DFT results

Formula; Symmetry; Case; Method; Remark; Result; measured
ZrCo2Ga Heusler alloy; -; -; SOGGA; -; "DOS near E_F (about ±0.2 eV) 0.477 states/eV per atom; Fermi velocity averaged over the Fermi surface 3.178 10⁵ m/s; spin polarization near the Fermi level 62.84 %; largest atomic spin magnetic moment 0.561 μB"; -
NbMo2CrN2; P4mm, No. 99; (001) biaxial strain, ε = +2%; DFT-r2SCAN; doubtful; "DOS near E_F (about ±0.2 eV) 0.473 states/eV per atom; spin polarization near the Fermi level 13.74 %; largest atomic spin magnetic moment 2.899 μB; strain energy E_s 12.55 meV/atom; mean in-plane normal stress in the tension-positive convention 8.304 GPa"; -
Hf7AlN2; Fm-3m, No. 225; in the Ti7AlN2 lattice; revTPSS; -; DOS near E_F (about ±0.2 eV) 0.677 states/eV per atom; -
ψ-Au3In2; -; -; PBEsol+D3; -; DOS near E_F (about ±0.2 eV) 0.268 states/eV per atom; -
Ca2Ir4ZnPb3; P-4m2, No. 115; -; BLYP; -; DOS near E_F (about ±0.2 eV) 0.510 states/eV per atom; -
HfZr3Pb2As2; P3m1, No. 156; in the HfZr3Sb2As2 lattice; DFT-PBEsol; -; "DOS near E_F (about ±0.2 eV) 0.753 states/eV per atom; Hill-averaged shear modulus G_H 35.90 GPa; modulus of elasticity (Hill average) 98.09 GPa; elastic stiffness coefficient c11 131.9 GPa; elastic stiffness coefficient c12 110.0 GPa; elastic stiffness coefficient c13 115.6 GPa"; -
ScHfGa; P4/nmm, No. 129; -; v2-sregTM; -; DOS near E_F (about ±0.2 eV) 0.800 states/eV per atom; -
Ba2CoPO6; Fm-3m; on the lattice of Sr2CoPO6; MS-B86bl; -; "DOS near E_F (about ±0.2 eV) 0.407 states/eV per atom; spin polarization near the Fermi level -99.96 %; largest atomic spin magnetic moment 2.840 μB"; -
rock salt SnP; Fm-3m, No. 225; -; DFT (LDA); -; "DOS near E_F (about ±0.2 eV) 0.313 states/eV per atom; Fermi velocity averaged over the Fermi surface 14.19 10⁵ m/s"; -
LaPtAu2; C2/c, No. 15; at 4.5 gigapascals; DFT-HSE06; -; DOS near E_F (about ±0.2 eV) 0.307 states/eV per atom; -
W2Mo2CrN5; P3m1, No. 156; -1.5% [0001] uniaxial strain; DFT (LDA); -; DOS near E_F (about ±0.2 eV) 0.633 states/eV per atom; -
Zr8OsRu; P-1; +1.6% uniaxial strain along [001], other dimensions held; HISS; -; DOS near E_F (about ±0.2 eV) 0.893 states/eV per atom; -
NpRh2Ge2; I4/mmm, No. 139; (110) biaxial strain, ε = +0.5%; DFT-PBEsol; -; "DOS near E_F (about ±0.2 eV) 1.821 states/eV per atom; spin polarization near the Fermi level 75.12 %; largest atomic spin magnetic moment 3.641 μB; strain energy E_s 0.763 meV/atom; mean in-plane normal stress in the tension-positive convention 1.551 GPa"; -
HfTaSnTe6; P3m1; -; r2SCAN+D3(BJ); -; DOS near E_F (about ±0.2 eV) 0.418 states/eV per atom; -
Nb2MoS2Se4; P3m1, No. 156; +2.4% axial strain along [11-20] at fixed cross-section; rev-vdW-DF2; -; "DOS near E_F (about ±0.2 eV) 0.621 states/eV per atom; strain energy E_s 5.291 meV/atom; uniaxial stress (tension positive) 3.488 GPa"; -
Cr2GaN; R3m; -; DFT-r2SCAN; -; "DOS near E_F (about ±0.2 eV) 0.391 states/eV per atom; Fermi velocity averaged over the Fermi surface 3.505 10⁵ m/s; spin polarization near the Fermi level -7.79 %; largest atomic spin magnetic moment 2.562 μB; E − E(P63/mmc) 39.92 meV/atom"; Cr2GaN (P63/mmc): ordered moment = 1.56 μB (for Cr, 6 K, neutron powder diffraction)
La2Ni2SnSiAs2; P4mm, No. 99; +1% biaxial strain in (001), no Poisson relaxation; DFT-PBEsol; -; "DOS near E_F (about ±0.2 eV) 0.632 states/eV per atom; strain energy E_s 2.456 meV/atom; mean in-plane normal stress in the tension-positive convention 1.873 GPa"; -
Cu4PtAl5; P4/mmm, No. 123; -; DFT-PBEsol; -; DOS near E_F (about ±0.2 eV) 0.246 states/eV per atom; -
PtPdFe3; I4mm, No. 107; -; DFT-HSE06; -; "DOS near E_F (about ±0.2 eV) 0.419 states/eV per atom; spin polarization near the Fermi level -54.26 %; largest atomic spin magnetic moment 3.325 μB"; -
Sc2V2SiGe; I4mm, No. 107; -; DFT-PBEsol; -; DOS near E_F (about ±0.2 eV) 1.142 states/eV per atom; -
Sc4InGaC2; R-3m, No. 166; -; DFT-PBEsol; -; "DOS near E_F (about ±0.2 eV) 0.536 states/eV per atom; Hill-averaged shear modulus G_H 30.49 GPa; modulus of elasticity (Hill average) 82.17 GPa; elastic stiffness coefficient c11 181.1 GPa; elastic stiffness coefficient c12 69.00 GPa; elastic stiffness coefficient c13 35.50 GPa"; -
CoAu3Al4; P-3m1, No. 164; in the CoAu3Sn4 lattice; DFT-PBEsol; -; DOS near E_F (about ±0.2 eV) 0.607 states/eV per atom; -
VAu3; I4/mmm, No. 139; -; DFT-r2SCAN; not the ground state; "DOS near E_F (about ±0.2 eV) 0.737 states/eV per atom; Fermi velocity averaged over the Fermi surface 3.352 10⁵ m/s; spin polarization near the Fermi level 44.54 %; largest atomic spin magnetic moment 2.469 μB"; -
Ta2N; P-31m, No. 162; -1.2% [1-100] uniaxial strain; optPBE-vdW; -; "DOS near E_F (about ±0.2 eV) 0.360 states/eV per atom; strain energy E_s 2.045 meV/atom; uniaxial stress (tension positive) -3.865 GPa"; -